Relaxed structures from a DFT study of As on Be's site in BeO (P63mc)

They can include metastable forms and reference structures, such as a clean host or a free molecule. Learned potentials proposed many of the starting structures, and made any amorphous part.

A periodic cell (AsBe51O52, charge -4, atomic moments summing to 0.6 μB), relaxed in r2SCAN with forces of up to 0.24 eV/Å left:
104
Lattice="6.7271 6.991 0 -2.6908 9.3213 0 4.0363 2.3303 8.741" pbc="T T T"
Be -1.478 8.734 0.013
Be -0.509 10.985 0.098
As 0.033 1.472 0.29
O 1.364 3.921 1.674
O 4.026 3.859 1.657
O 0.008 6.198 1.659
O 2.703 6.228 1.661
O 5.349 6.175 1.676
O -1.322 8.494 1.704
O 1.331 8.543 1.659
O 3.997 8.554 1.658
O 0.035 10.88 1.704
O 2.725 10.881 1.656
O 5.38 10.912 1.671
O 4.021 13.221 1.655
Be 5.405 7.793 2.114
Be 1.359 10.097 2.141
Be 2.681 3.098 2.198
Be 1.356 5.45 2.171
Be 4.029 5.423 2.178
Be 0.004 7.753 2.175
Be 2.683 7.785 2.171
Be -1.337 10.084 2.194
Be 4.063 10.094 2.177
Be 6.731 10.122 2.211
Be 2.69 12.425 2.17
Be 5.38 12.442 2.175
Be 4.033 14.777 2.18
O 6.752 8.571 2.522
O 2.683 3.102 3.843
O 4.016 5.41 3.826
O 1.356 5.475 3.809
O 0.019 7.739 3.843
O 2.671 7.783 3.824
O 1.386 10.081 3.8
O 4.06 10.097 3.83
O 2.692 12.426 3.815
O 5.372 12.464 3.819
O 4.038 14.776 3.815
O 5.25 7.708 3.934
O 6.716 10.274 3.942
O 5.513 16.994 3.949
Be 6.728 8.547 4.166
Be 2.683 6.235 4.34
Be 2.706 10.849 4.334
Be 4.046 13.236 4.337
Be 1.337 3.936 4.378
Be 4.029 3.875 4.373
Be 5.372 6.213 4.367
Be 1.344 8.54 4.367
Be 4.019 8.537 4.411
Be 0.037 10.838 4.367
Be 5.373 10.918 4.419
Be 6.731 13.203 4.376
Be 5.409 15.512 4.405
O 2.655 6.24 5.936
O 2.679 10.82 5.929
O 4.08 13.251 5.92
O 4.048 3.886 5.997
O 5.44 6.213 5.964
O 1.341 8.533 6.011
O 6.746 8.562 6.021
O 5.346 10.888 6.043
O 8.059 10.936 5.969
O 6.731 13.214 6.005
O 5.396 15.513 6.043
O 6.767 17.83 5.963
O 4.023 8.543 6.052
Be 2.649 3.083 6.506
Be 4.047 5.502 6.502
Be 1.351 10.097 6.535
Be 2.765 12.397 6.473
Be 8.081 12.443 6.541
Be 4.039 14.744 6.549
Be 2.697 7.758 6.595
Be 5.409 7.774 6.561
Be 8.079 7.783 6.567
Be 4.015 10.115 6.626
Be 6.73 10.103 6.571
Be 5.358 12.428 6.641
Be 6.729 14.748 6.569
O 4.037 6.01 7.917
O 8.911 9.813 7.915
O 3.28 12.136 7.86
O 6.696 5.429 8.187
O 8.042 7.656 8.223
O 2.617 7.843 8.229
O 5.454 7.832 8.22
O 4.056 10.003 8.231
O 6.643 10.109 8.221
O 5.597 12.388 8.194
O 8.136 12.443 8.176
O 6.732 14.752 8.212
O 8.044 17.09 8.167
Be 5.346 6.234 8.701
Be 4.043 8.531 8.723
Be 6.758 8.568 8.717
Be 9.428 8.599 8.718
Be 5.34 10.9 8.706
Be 8.082 10.861 8.695
Be 6.78 13.186 8.726
Be 9.471 13.181 8.721
Be 5.349 15.479 8.729
Be 8.054 15.577 8.733
